Calculated properties

With r²SCAN, we obtain for Mn7TeO12 (space group R-3) a mean atomic volume of 11 A^3/atom.
Calculations on Li2FeO3 (space group C2/m) (double counting: following, kelvin: 600) with PBEsol+DMFT at 600 K yield a share of the density of states projected onto magnetic ions at the poorer edge of that gap of 43 %.
Calculations on FeNbCl₆ (space group P1̄, No. 2) with r2SCAN+U yield a formation enthalpy of -1.3 eV per atom.
With r²SCAN, we obtain for ScCrFeSi2 (space group Pbcm) a mean atomic volume of 14 A^3/atom.
With r2SCAN+rVV10, we obtain for Ni₃Sb₂S₂ (space group R3̄m, No. 166) a net magnetic moment μ of 0.0 μB per atom.
Calculations on Y4MgP3 (space group P63/mmc) with r²SCAN yield a formation enthalpy of -1.4 eV per atom.
With r²SCAN, we obtain for LaNiAl (space group P6̄2m, No. 189) a mean atomic volume of 20 A^3/atom.
With r²SCAN, we obtain for BaAu (space group Pnma, No. 62) a mean atomic volume of 33 A^3/atom. When it is measured, the volume is 32.83 Å³/atom (diffraction).
Calculations on AgSr2CuO4 (space group P4/mmm) with r²SCAN yield a mean atomic volume of 14 A^3/atom.
With PBE, we obtain for monoclinic HfO₂ (space group P2₁/c, No. 14) a mean atomic volume of 12 A^3/atom. Measurements on it find a volume of 11.53 Å³/atom (diffraction).
With r²SCAN, we obtain for Sc3AlO3N2 (space group P3m1) a formation enthalpy of -2.9 eV per atom.
With PBE, we obtain for LaRh2P2 (space group I4/mmm) a net magnetic moment μ of 0.0 μB per atom.